DFT (PBEsol) run on Rb₃ReO₄ [Imm2], under uniaxial strain of +1.2% in the [001] direction finished: median of the optical transition energies = 6.735 eV, energy relative to the unstrained structure = 0.170 meV per atom, applied uniaxial stress (σ > 0 for tension) = 0.309 GPa
HSE06 hybrid DFT run on hexagonal WC [P-6m2], +2.4% uniaxial strain along [1-100], other dimensions held finished: computed band-gap energy = 0.00 eV [expt.: unstrained WC (P-6m2): band gap 0 eV (a metal, no gap)]
DFT (PBEsol) run on CaHfN₂O₈ [P3̄] finished: mean atomic volume = 10.8 Å³ per atom
SevenNet-0+D3(BJ) (machine-learned potential) run on Sr2Ca2SbBiO [I4mm] finished: elastic modulus C44 = 15.47 GPa, νH = 0.305, vL (polycrystal) = 3.624 km/s, polycrystalline transverse sound velocity = 1.919 km/s, Debye temperature from elastic constants = 211.6 K
r²SCAN+D3(BJ) run on 1T-stannic selenide finished: mean atomic volume = 26.3 Å³ per atom [expt.: volume 25.64 Å³/atom (diffraction)]
DFT (PBEsol) run on ScHfTaO₆ [P3̄1c] finished: mean atomic volume = 12.0 Å³ per atom
SCAN run on Sr₂RuSe₄ [I4/mmm] finished: DOS near EF (about ±0.2 eV) = 0.763 states/eV per atom
HSE06+D3 run on CrI2 [Cmc21] finished: mean atomic volume = 34.8 Å³ per atom [expt.: volume 33.43 Å³/atom (diffraction)]
r²SCAN+D3(BJ) run on C₆H₆BIO₂ [P1̄] finished: ΔEf = -0.47 eV per atom
DFT (PBEsol) run on K₂SnHfSe₄ [Cmmm], ordering with P2/m symmetry, 62% of pairs unlike finished: mean atomic volume = 27.0 Å³ per atom
DFT (PBEsol) run on HfZr₂Ag [P4/mmm], -2% (110) biaxial strain finished: DOS near EF (about ±0.2 eV) = 0.776 states/eV per atom, Fermi velocity averaged over the Fermi surface = 3.035 10⁵ m/s, energy relative to the unstrained structure = 7.778 meV per atom, average in-plane stress (tensile positive) = -3.039 GPa
GAM run on YAu₂Al₂ [I4/mmm] (remark: doubtful: it relaxed to a cell whose proportions differ from the given one's by over 8%) finished: mean atomic volume = 20.0 Å³ per atom
HSE06 hybrid DFT run on PbSn₂HgSe₄ [Imma], ordering with Imma symmetry, 62% of pairs unlike finished: computed band-gap energy = 0.00 eV
DFT (PBEsol) run on TiMoN₂ [P6₃/mmc] finished: ΔEf = -1.21 eV per atom
r2SCAN meta-GGA run on Nb₂CoCu [I4/mmm] finished: DOS near EF (about ±0.2 eV) = 0.849 states/eV per atom
SevenNet-l3i5 (machine-learned potential) run on MgB₂Se₄ [I4/m], constrained to the MgB₂S₄ lattice finished: elastic modulus C44 = 43.02 GPa, νH = 0.353, vL (polycrystal) = 4.518 km/s, polycrystalline transverse sound velocity = 2.152 km/s, Debye temperature from elastic constants = 278.6 K